Simulation summary

At the PBE level, a neutral In-on-Al antisite defect (site 4 of 5) in Al5InAs6 [P3m1, No. 156] (48-atom supercell, elemental reference states) (remark: doubtful: it includes the strain energy of another functional's geometry) shows a formation energy of 0.7 eV. According to RPBE, the (010) surface plane of ordered NiP0.5As0.5 [C2/m, No. 12] (8.7 Å thick layer) has a work function of 4.5 eV. According to PET-MAD-S 1.6 (machine-learned potential), the (110) surface of Ta2W2Mo [I4mm] (9.1 Å film) has a surface energy of 3.1 J/m². At the PBE0@PBE level, the (10-10) surface of wurtzite GaP [P63mc] (10.0 Å film) shows an ionization potential of 6.0 eV. Experiment gives GaP (F-43m) an ionisation energy of 6.01 eV. At the PBE level, P replacing C in delta-WC (+0.5% biaxial strain in the (0001) plane, 1/18 doping) shows a substitution energy of 0.9 eV. At the PBE level, Al6As5P [Cm, No. 8] shows a volume of 23 Å³ per atom. At the LDA level, Ti3CN2 [P2_1/m, No. 11] shows a lattice constant a of 5.156 Å, a lattice constant b of 2.973 Å and a lattice constant c of 7.281 Å. At the PBEsol level, the (110) surface plane of W2NbSi6 [C2/m, No. 12] (8.6 Å thick layer) shows a density of states within about 0.2 eV of the Fermi level of 0.440 states/eV per atom. According to LDA, In2GaAs2Sb [P3m1] has a calculated gap between filled and empty levels of 0.000 eV. According to HSEsol, a neutral vacant O site (next to 1 Se and 2 V) in VSeO4 [P2_1/c, No. 14] (calculated in a cell of 48 atoms) has a calculated widest gap near the Fermi level of 1.964 eV, a calculated gap between filled and empty levels of 1.964 eV, a net spin moment of the cell of 8 μB and a largest spin moment on one atom of 0.725 μB. At the PBE level, In replacing Si (site 2 of 2) in YSi2NbO8 [I-4, No. 82] (site fraction 1/4) shows a lattice constant c of 10.57 Å, a mean distance from the doped site to its 4 nearest neighbours of 2.100 Å and a change in volume per atom of 8.060 %. At the PBEsol+D3 level, the (11-20) surface plane of ZnCdMgTe3 [P3m1, No. 156] (4.5 Å thick layer) shows an ionization potential of 5.6 eV. According to PBE, the (10-10) surface plane of SrNaP [P-62m, No. 189] (20.0 Å thick layer) has a calculated band gap of 0.6 eV. At the SevenNet-0 (machine-learned potential) level, a neutral vacant O site (4-fold site) in ordered Hf0.75Ti0.25O2 [I-42m, No. 121] (24-atom supercell, elemental reference states) shows a formation energy of 6.0 eV. According to r2SCAN+rVV10, an isolated sheet of 1T-HfSe2 [P-3m1, No. 164] (4 ML) has a cleavage energy of 0.3 J/m². At the LDA level, the (010) surface of Hg4S2SeTe [Cm] (10.8 Å film) shows a calculated smallest direct gap of 0.676 eV. According to PBE, Sb replacing Te in Hg2Mg2Se3Te [P3m1, No. 156] (site fraction 1/4) (remark: doubtful: the moment doesn't fit the electron count, so bands are partly filled on this k-mesh) has a net spin moment of the cell of 0.667 μB and a largest spin moment on one atom of 0.151 μB. At the r2SCAN+D3(BJ)-ATM level, P replacing Se (site 1 of 2) in Cd3S2Se [Cm, No. 8] (site fraction 1/6) shows a substitution energy of 2.4 eV. According to MACE-MPA-0 (machine-learned potential), Sc2InN3 [Amm2, No. 38] has a volume of 14 Å³ per atom. According to HSE06, Ca substituting for Sr in Sr2NiTeO6 [I4/m] (1 in 10) (remark: not the ground state) has a calculated widest gap near the Fermi level of 3.709 eV, a calculated gap between filled and empty levels of 3.709 eV, a net spin moment of the cell of 10 μB and a largest spin moment on one atom of 1.730 μB. In the lab, undoped Sr2NiTeO6 (C2/m) shows a band gap of 3.97 eV (powder, diffuse reflectance). According to PET-OMAD-S (machine-learned potential), a neutral In vacancy in Zr2InC MAX phase [P63/mmc] (32-atom cell, from the pure elements) has a formation energy of 2.4 eV. According to PBEsol, an isolated sheet of W2MoReS8 has a work function of 4.3 eV. At the HSE06 level, the (010) surface plane of ordered Hf0.5Ti0.5O2 [P2_12_12, No. 18] (10.1 Å thick layer) shows a calculated smallest direct gap of 4.418 eV. According to HSE06@PBE, the (010) surface plane of Al2GaP3 [Imm2, No. 44] (5.8 Å thick layer) has a calculated band gap of 1.2 eV. According to r2SCAN, an isolated sheet of ordered GaTe0.25Se0.75 [Cm, No. 8] (1L) (remark: doubtful: it includes the strain energy of another functional's geometry) has a formation energy of -0.6 eV per atom. At the rev-vdW-DF2 level, a neutral S vacancy (site 6 of 8) in NbWMo2S8 [P3m1] (36-atom cell) shows a density of states within about 0.4 eV of the Fermi level of 0.252 states/eV per atom. According to PBE0@PBE, the (010) surface plane of TaYO4 [P2/c, No. 13] (5.4 Å thick layer) has an ionization potential of 9.3 eV. At the HSE06@PBE level, the (11-20) surface plane of ordered K2Se0.5Te0.5 [R-3m, No. 166] (11.1 Å thick layer) shows a calculated smallest direct gap of 2.567 eV. At the LDA level, an isolated sheet of MoPI [P6_3mc, No. 186] (2 ML) shows a density of states within about 0.2 eV of the Fermi level of 0.484 states/eV per atom. At the r2SCAN+D3(BJ) level, a neutral vacant Sc site in ordered Sc0.5Al0.5N [Pmmm, No. 47] (biaxial ε∥ = +1.6% in (100) ({110} in cubic indices), 64 atoms/cell) (remark: doubtful) shows a net spin moment of the cell of 0.955 μB. According to PBEsol, the (10-10) surface plane of Pd3Ir [P-3m1, No. 164] (9.4 Å thick layer) has a density of states within about 0.2 eV of the Fermi level of 1.676 states/eV per atom. According to PBE, β-MnB has a net magnetic moment of 0.9 μB per atom. In experiments on it, the saturation moment per atom is 0.96 μB (0 K).